Computed values

Calculations on IrCo5 (C2/m) with DFT-LDA (remark: doubtful: it includes the strain energy of another functional's geometry) yield a heat of formation of 0.1 eV per atom.
With r²SCAN, we obtain for LaAg2Cd2 (I4/mmm) a mean atomic volume of 24 Å³/atom.
With GGA-PBEsol, we obtain for CsSrCaO6Br (R3) (lattice fixed to that of CsSrCaO6I) a calculated lowest direct bandgap of 1.184 eV.
Calculations on Ba2MnO4 (I4/mmm) with BEEF-vdW (remark: doubtful: it includes the strain energy of another functional's geometry) yield a heat of formation of -2.5 eV per atom.
Calculations on LaCrCl2F4 (I4/mmm) (+2% biaxial strain in the (001) plane) with MACE-MPA-0 (machine-learned potential) yield a strain energy of 10.04 meV per atom and an average in-plane stress (tensile positive) of 3.180 GPa.
With HSE, we obtain for MgMn2Hg2Te5 (Cm) (ferromagnetic) a largest local magnetic moment (spin contribution) of 4.508 μB.
Calculations on Y3AlTe6 (R-3) (at 2 GPa) with LC-ωPBE yield a calculated lowest direct bandgap of 6.040 eV.
Calculations on BiInS3 (Cmc21) with DFT-LDA yield a calculated band gap of 1.5 eV. As measured, BiInS3 (Pnma) has a band gap of 1.3 eV (film, 500 nm, optical absorption).
Calculations on Cu2SiSe3 (Cc) (+4.5% equibiaxial strain in (100), other strain components zero) with HSE yield a calculated lowest direct bandgap of 1.073 eV and a 50th-percentile optical transition energy of 4.341 eV.
Calculations on tetragonal zircon BiVO4 (-1.2% isotropic strain within the (001) plane) with GGA-PBEsol yield a calculated lowest direct bandgap of 2.387 eV.
With GGA-PBEsol, we obtain for a 2D sheet of CdBr2 (uniaxial strain of +1% in the sheet plane, transverse to the shortest primitive vector) a CBM depth below vacuum of 3.9 eV.
With HSEsol+SOC, we obtain for Au7Ni2 (P-31m) (uniaxial strain ∥ [1-100]: -0.5%) a DOS within ~0.2 eV of EF of 0.386 states/eV per atom.
With GGA-PBEsol, we obtain for GdSc2ZnN (P4/mmm) a polycrystalline shear wave velocity of 3.304 km/s and a Debye temperature ΘD from the average sound velocity of 414.5 K.
With DD-r2SCANH, we obtain for CsLiZrF6 (P-31c) a calculated band gap of 12.7 eV.
Calculations on SrRu2GeAs (Cm) with PET-OMAD-S (machine-learned potential) yield a polycrystalline shear wave velocity of 2.709 km/s and a Debye temperature ΘD from the average sound velocity of 336.7 K.
Calculations on Sr2FeCuP2 (P-6m2) with MS0 (remark: not the ground state; doubtful: the cell isn't fully relaxed) yield a heat of formation of -0.7 eV per atom.
Calculations on Zr2IrCo (P4/mmm) with PBEsol+SOC yield a magnetization M of 0.3 μ_B/atom.
Calculations on Pb2SnS3 (Amm2) with mBJ yield a calculated band gap of 1.3 eV.
Calculations on Ti5Ru4Al (P4/mmm) with HSE yield a calculated band gap of 0.0 eV.
With DFT-LDA, we obtain for cubic Pb2ScNbO6 (Fm-3m) a calculated lowest direct bandgap of 2.507 eV. Experiment gives Pb2ScNbO6 (alloy, Pm-3m) a band gap of 3.2 eV (optical absorption edge).
Calculations on NiGa2S4 (C2/m) (-1.5% isotropic strain within the (001) plane) with r2SCAN+D3(BJ) yield a magnetization M of 0.0 μ_B/atom.
Calculations on C18H24N2O4 (P-1) with AK13 (remark: doubtful) yield an electron effective mass m* of 5.35 m_e.
Calculations on CuNi2AuIn2 (Cmmm) (uniaxial strain ∥ [001]: +1.5%) with r²SCAN yield a DOS within ~0.2 eV of EF of 0.580 states/eV per atom, a strain energy of 1.786 meV per atom and a σ (uniaxial, tension positive) of 2.386 GPa.
Calculations on AgCuS (Cmcm) (-1% biaxial strain in the (001) plane) with GGA-PBEsol (remark: doubtful: the gap is so narrow that the bands may be crossed or inverted) yield a calculated lowest direct bandgap of 0.300 eV. Experimentally, unstrained AgCuS (room-temperature orthorhombic (beta), Cmc21) has a band gap of 1.25 eV (powder, 300 K, diffuse reflectance).